Calculations on CoNi4Al5 in P3m1, #156 (pressure: 2 GPa) with DFT-r2SCAN yield a magnetic moment of 0.20 μB/atom.
With SG4, we obtain for CuAuSn6 in R-3 a volume of 23.6 Å3/atom.
With SevenNet-0+D3(BJ) (machine-learned potential), we obtain for CdAl4Se7 in C2/c, #15 a G_VRH of 15.83 GPa, an aggregate Young's modulus Y (VRH) of 41.91 GPa, a ν_VRH of 0.324, a polycrystalline longitudinal elastic wave velocity v_l of 3.803 km s⁻¹, a v_t (polycrystal) of 1.942 km s⁻¹ and a Debye temperature derived from elastic moduli of 220.1 K.
Calculations on Mg2Be3Se4Te in Imm2, #44 with DFT-r2SCAN yield an E_f of -0.98 eV atom⁻¹.
Calculations on NaCuZrTe3 in Cmcm, #63 with DFT-r2SCAN yield a volume of 27.2 Å3/atom.
Calculations on Zr3Pd4As4 in I-42m with DFT-r2SCAN yield a hole effective mass m_h* harmonically averaged over directions of 0.316 m_0.
With TPSS, we obtain for MnCo3Ga2 in P-3m1, #164 (pressure: 6 GPa) a magnetic moment of 0.75 μB/atom.
Calculations on YSH in P-6m2, #187 with DFT-PBEsol yield a volume of 14.6 Å3/atom.
Calculations on C5H6O2 in P2_1/c, #14 with r²SCAN+D3(BJ) (remark: doubtful: two programs disagree under rVV10) yield a volume of 8.5 Å3/atom. In the lab, it shows a volume of 9.14 Å³/atom (163 K, diffraction).
With PET-MAD-S 1.6 (machine-learned potential), we obtain for Hf2WC2N in Imm2 a bulk modulus B_0 of 259 GPa.
Calculations on K3Mg2F7 in I4/mmm (-3% biaxial strain in the (001) plane, other dimensions held) with DFT-r2SCAN yield a hole effective mass m_h* harmonically averaged over directions of 3.313 m_0, an E_strain of 15.51 meV/atom and an average of the two in-plane principal stresses (tension taken as positive) of -5.871 GPa.
Calculations on LaRu2Si2 in I4/mmm (on the lattice of URu2Si2) with DFT-PBEsol yield a mean density of states in a window of roughly ±0.2 eV centred on E_F of 0.462 states/eV per atom.
Calculations on Co5Al in P-62m, #189 (pressure: 8 GPa) with PBEsol+SOC yield a mean density of states in a window of roughly ±0.2 eV centred on E_F of 1.254 states/eV per atom, a largest local spin magnetic moment μ_spin of 1.344 Bohr magnetons and a largest single-atom μ_orb (magnitude) of 0.068 Bohr magnetons.
Calculations on Ca2AgBiS4 in P2/m, #10 (with the lattice vectors of Ca2AgBiSe4) with PET-MAD-S 1.6 (machine-learned potential) yield a bulk modulus B_0 of 39 GPa.
Calculations on wurtzite CdTe with MACE-MPA-0+D3(BJ) (machine-learned potential) yield a volume of 35.1 Å3/atom. Experiment gives CdTe (F-43m) a volume of 34.01 Å³/atom (diffraction).
Calculations on La2ScAlO6 in R-3, #148 with WC yield an E_f of -3.49 eV atom⁻¹.